Computed values

Q: What does DFT (r2SCAN) give for BaNi5Sb3 (Cmcm)?
A: The calculated bandgap energy is 0.00 eV.

In experiments on YMnO3 (hexagonal, P63cm), the optical gap is 1.28 eV (single crystal, 298 K, absorption edge).
Q: What does hybrid DFT (HSE06) give for paraelectric hexagonal yttrium manganite?
A: The calculated bandgap energy is 2.35 eV.

Task: estimate the hybrid DFT (HSE06) result for NaGaAs (C2/m).
Answer: calculated bandgap energy 0.67 eV

Q: What does hybrid DFT (HSE06) give for Cs6HgCl8 (R-3)?
A: The calculated bandgap energy is 4.40 eV.

In experiments on Zn3P2S8 (P-4n2), the band gap is 3.12 eV (optical).
Task: estimate the GW (G0W0 from r²SCAN) result for Zn3P2S8 (P-4n2).
Answer: calculated bandgap energy 4.12 eV

Q: What does r²SCAN+rVV10 give for Sc6SnTe5 (C2/m)?
A: The calculated bandgap energy is 0.00 eV.

Task: estimate the hybrid DFT (HSE06) result for BaAu2SbAs (P2_1/m).
Answer: calculated bandgap energy 0.00 eV

Task: estimate the hybrid DFT (HSE06) result for Sr2BiS4 (Pbam).
Answer: calculated bandgap energy 0.00 eV